First-principles data

r²SCAN predicts that U3Ni3Sn4 in #220 has a volume per atom of 21 Å3/atom. Experimentally, it has a volume of 20.44 Å³/atom (diffraction). r2SCAN+rVV10 gives RbSn3As3 in #62 a CBM effective mass of 0.31 m_0. r2SCAN+U gives MgMnTaO6 in P42nm a 3d-projected local density of states at the Fermi level per eV per manganese atom of 0.18, a 5d-projected local density of states at the Fermi level per eV per tantalum atom of 0.023 and a 2p-projected local density of states at the Fermi level per eV per oxygen atom of 0.45. r2SCAN+rVV10 predicts that NaPaS3 in #148 has an n-type DOS effective mass of 11 m_0, a N_C (300 K) of 8.9e+20 cm⁻³, an energy separation to the next conduction band of 0.02 eV, a hole effective mass of 4.4 m_0, a hole density-of-states effective mass of 12 m_0 and a VB effective density of states at 300 K of 1.1e+21 cm⁻³. r²SCAN gives LaNi2P2 in I4/mmm an absorption cross section per unit volume of a small sphere in water from 400 to 700 nm of 22 μm²/μm³ and an absorption cross section per unit volume of a small sphere in water from 700 to 1350 nm of 7.2 μm²/μm³. r²SCAN gives the 155Gd Mössbauer spectrum of Li6Gd(BO3)3 in P21/c a Gd isomer shift relative to the SmPd3 source of 0.56 mm/s, a Gd quadrupole coupling constant of 4.02 mm/s, a main component V_zz of the EFG tensor at Gd of 9.14 ×10²¹ V/m² and a gadolinium electric field gradient (EFG) asymmetry parameter of 0.31. r²SCAN gives Zr3NiRh2Zn3 in P-62m (remark: metallic, and in good metals electrons carry most of the heat) a K/G of 3.64, a longitudinal sound velocity of 4.97 km s⁻¹, a transverse speed of sound of 2.23 km s⁻¹, a Debye velocity of 2.51 km s⁻¹, a T_D of 295 K and a minimum lattice contribution to the thermal conductivity of 0.81 W/(m·K). r²SCAN gives RhIr4 in #87 an elastic constant C11 of 626 GPa, an elastic constant C12 of 213 GPa, an elastic constant C13 of 242 GPa, an elastic constant C33 of 598 GPa, an elastic constant C44 of 262 GPa and an elastic constant C66 of 229 GPa. HSE06 gives TlTaS4 in #15 a calculated lowest direct bandgap of 1.67 eV, a calculated E_g (with SOC) of 1.65 eV and a calculated spin-orbit-corrected direct band-gap energy of 1.65 eV. r2SCAN+U predicts that Ti15VO24 in #1 has a bulk modulus B_0 of 194 GPa. r²SCAN predicts that Ti2NiP in #11 has a bare Drude plasma energy of 2.87 eV, a lowest unscreened intraband plasma energy over electric-field directions of 1.91 eV, a lowest volume plasmon energy E_p of 18.89 eV, a solar absorptivity of the opaque material of 45 %, a daylight transmittance of a 10 nm film of 23 % and an energy width ΔE of the hyperbolic window of 0.00 eV. r²SCAN predicts that ErSi in Cmcm has a 5d-projected local density of states at the Fermi level per eV per erbium atom of 0.68 and a 3p-projected local density of states at the Fermi level per eV per silicon atom of 0.15. r²SCAN predicts that HoPtSn in P-62m has an interband part of Im ε(ω) at a photon energy of 3 eV of 18 and an interband part of Im ε(ω) at a photon energy of 5 eV of 8.3. r2SCAN+rVV10 gives C3H10Br3NSn in #4 a formation enthalpy of -0.4 eV atom⁻¹. r2SCAN+U predicts that Na2TlCeI6 in #146 has a volume per atom of 43 Å3/atom. r2SCAN+U predicts that Ba2SrCo2O6 in #166 has a magnetic moment per atom of 0.0 μ_B/atom.